compound & symmetry & functional & atomic volume [Å³ per atom] & experiment \\
\hline
Ga$_{2}$Pt$_{2}$Mg$_{3}$Na & P3m1, #156 & DFT (r2SCAN) & 18.4 & - \\
In$_{4}$AuCuRh$_{6}$Mn$_{4}$ & P2$_{1}$, #4 & DFT (r2SCAN) & 15.6 & - \\
MnFeSn4 & P4/m & DFT (r2SCAN) & 20.2 & - \\
Fe$_{4}$MnPSe$_{4}$ & P2/c, #13 & DFT (r2SCAN) & 22.1 & - \\
ScGeSe3 & R-3 & HSE06+D3 & 23.5 & - \\
CdMg$_{2}$S$_{3}$ & Fdd2, #43 & DFT (r2SCAN) & 23.5 & - \\
Rh$_{2}$MgCa$_{2}$ & Immm, #71 & DFT (r2SCAN) & 21.2 & - \\
MgZn4Se5 & Imm2 & DFT (r2SCAN) & 22.5 & - \\
CuNa$_{2}$As & Cmcm, #63 & r²SCAN+rVV10 & 20.4 & - \\
TiPbO$_{3}$ & R$\bar{3}$, #148 & DFT (r2SCAN) & 16.4 & TiPbO3 (P4mm): volume = 12.62 Å³/atom (298 K, diffraction) \\
LiGe$_{2}$N$_{3}$ & Cmc2$_{1}$, #36 & DFT (r2SCAN) & 11.1 & - \\
Sn2Se3 & C2/m & r²SCAN+rVV10 & 26.8 & - \\
Bi$_{2}$Zr$_{10}$CaSrN$_{5}$ & Imm2, #44 & DFT (r2SCAN) & 19.6 & - \\
MgZn2O3 & Cmc21 & r²SCAN+rVV10 & 11.7 & - \\
VNbTi$_{3}$O$_{11}$ & P2$_{1}$/m, #11 & r²SCAN+rVV10 & 11.6 & - \\
TiMoB2 & Amm2 & DFT (r2SCAN) & 10.2 & - \\
LaGa4Ge2 & C2 & DFT (r2SCAN) & 21.1 & - \\
VAc$_{3}$O$_{7}$ & P6$_{3}$, #173 & DFT (r2SCAN) & 16.5 & - \\
Sn$_{3}$Pt$_{2}$Ca & Pn$\bar{3}$m, #224 & DFT-PBEsol & 22.6 & - \\
ZrGaF$_{7}$ & P2$_{1}$, #4 & DFT (r2SCAN) & 12.3 & - \\
ScZr2CN2 & P-3m1 & DFT (r2SCAN) & 12.2 & - \\
AlInCl$_{4}$ & Pnma, #62 & HSEsol & 29.2 & volume = 29.78 Å³/atom (298 K, diffraction) \\
TcHg$_{23}$Mg$_{8}$Se$_{32}$ & P$\bar{4}$2m, #111 & r²SCAN+rVV10 & 28.2 & - \\
Bi$_{6}$Sr$_{4}$O$_{19}$ & I23, #197 & hybrid DFT (HSE06) & 15.9 & - \\